First-principles data

[hybrid DFT (HSE06)] tetragonal CaZr2Pd2 intermetallic [I4/mmm, no. 139]: C33 = 99.03 GPa, C44 = 26.41 GPa, Poisson's ratio (Voigt–Reuss–Hill average) = 0.345, longitudinal acoustic velocity (polycrystalline average) = 4.552 km s⁻¹, S-wave velocity of the polycrystalline material = 2.216 km s⁻¹, elastic Debye temperature θD = 259.9 K
[DFT (r2SCAN)] monoclinic LuScTa2O8 (lutetium scandium tantalum oxide) [C2, no. 5]: direction-averaged hole mass mh (harmonic mean) = 2.151 mₑ
[PET-MAD-S 1.6 (machine-learned potential)] Hf2In2N [R-3m]: modulus of rigidity (Hill average) = 62.92 GPa, isotropic Young's modulus in the Voigt–Reuss–Hill (VRH) scheme = 157.0 GPa, C11 = 195.8 GPa, C12 = 45.84 GPa, C13 = 55.86 GPa, C33 = 228.5 GPa
[DFT (r2SCAN)] monoclinic Cu2SnSTeSe [P21, no. 4] (remark: without LO-TO splitting): highest phonon wavenumber at q = 0 (without LO–TO splitting) = 278 1/cm
[r²SCAN+SOC] monoclinic Zr2TaC2 (zirconium tantalum carbide) [C2/c, no. 15], using the Ti2TaC2 cell parameters: near-Fermi-level density of states (DOS, window half-width ≈ 0.2 eV) = 0.386 states/eV per atom
[N12-SX] Ca2MgNSb [P4/mmm]: mean atomic volume = 20 Å³ per atom
[rVV10] orthorhombic Ti3MoS2Se6 [Pmm2, no. 25]: enthalpy of formation = -0.9 eV per atom
[hybrid DFT (HSE06)] tetragonal Ta2Cu intermetallic [I4/mcm, no. 140]: near-Fermi-level density of states (DOS, window half-width ≈ 0.2 eV) = 0.505 states/eV per atom
[PET-OMAD-S (machine-learned potential)] cubic IrRhAgGa intermetallic [F-43m, no. 216]: modulus of rigidity (Hill average) = 51.60 GPa, isotropic Young's modulus in the Voigt–Reuss–Hill (VRH) scheme = 143.0 GPa, C11 = 245.8 GPa, C12 = 191.1 GPa, C44 = 78.81 GPa, Poisson's ratio (Voigt–Reuss–Hill average) = 0.386
[DFT (r2SCAN)] hexagonal LiTaO2 (lithium tantalum oxide) [P63/mmc, no. 194]: average lattice thermal conductivity at 300 K = 28.05 W m-1 K-1, lattice thermal conductivity perpendicular to the c axis at 300 K = 38.02 W m-1 K-1, c-axis lattice thermal conductivity at 300 K = 8.102 W m-1 K-1, mean phonon thermal conductivity κph at 300 K, excluding phonon-isotope scattering = 28.18 W m-1 K-1
[MACE-MPA-0 (machine-learned potential)] tetragonal Li2UO4 (lithium uranium oxide) [I4/mmm, no. 139]: mean atomic volume = 15 Å³ per atom; vs experimental value: Li2UO4 (Pnma): volume = 11.73 Å³/atom (diffraction)
[DFT (r2SCAN)] orthorhombic RbTe (rubidium telluride) [Pbam, no. 55]: mean atomic volume = 40 Å³ per atom
[DFT (PBEsol)] rhombohedral Ti2NP [R3m, no. 160]: bulk modulus B0 = 212 GPa
[DFT (r2SCAN)] β-BeO, +1.2% (001) biaxial strain: εzz (z normal to the (001) plane) = -0.519 %
[MACE-MPA-0 (machine-learned potential)] cubic V6PtMg intermetallic [Pm-3, no. 200]: mean atomic volume = 14 Å³ per atom
[PBEsol on HSE06 bands+SOC] trigonal Ca3Se2Te [P-3m1, no. 164]: 300 K electron mobility averaged over x, y and z = 73.46 cm²/Vs, basal-plane electron mobility at 300 K = 73.83 cm²/Vs, electron mobility along the c axis at 300 K = 72.73 cm²/Vs, isotropically averaged hole mobility (T = 300 K) = 39.11 cm²/Vs, basal-plane hole mobility at 300 K = 52.13 cm²/Vs, 300 K hole mobility along the crystallographic c axis = 13.07 cm²/Vs
[DFT (r2SCAN)] cubic Na3TeF [Pm-3m, no. 221], +3.6% [111] uniaxial strain: mean atomic volume = 21 Å³ per atom
[hybrid DFT (HSE06)] rhombohedral ordered SnS0.8Te0.2 [R-3m, no. 166]: enthalpy of formation = -0.3 eV per atom
[DFT (r2SCAN)] tetragonal Y3Ru2Ni intermetallic [P4/mmm, no. 123], +1% (110) biaxial strain: near-Fermi-level density of states (DOS, window half-width ≈ 0.2 eV) = 0.426 states/eV per atom, strain energy Es = 2.108 meV atom⁻¹, average in-plane stress (σxx + σyy)/2 (tensile > 0) = 1.658 GPa
[DFT (r2SCAN)] triclinic ordered YAl0.75Ga0.25O3 [P-1, no. 2] (remark: doubtful): electron effective mass = 1.64 mₑ
[PET-MAD-S 1.6 (machine-learned potential)] M-type LuTaO4 [C2/c]: mean atomic volume = 12 Å³ per atom; vs experimental value: LuTaO4 (P2/c): volume = 11.92 Å³/atom (diffraction)
[DFT (r2SCAN)] monoclinic KZrSbO5 [C2/c, no. 15], using the KZrPO5 cell parameters: mean NN distance = 1.961 Å, mean distance between the antimony site and the 4 closest atoms = 1.853 Å
[hybrid DFT (HSE06)] rhombohedral GeBi2Se4 [R-3m, no. 166], under 1.5 GPa: calculated minimum vertical band gap = 0.679 eV
[rigid-ion Morse (force field)] CaAl2Si2O8 [P-3]: mean atomic volume = 12 Å³ per atom; vs experimental value: CaAl2Si2O8 (P-1): volume = 12.85 Å³/atom (diffraction)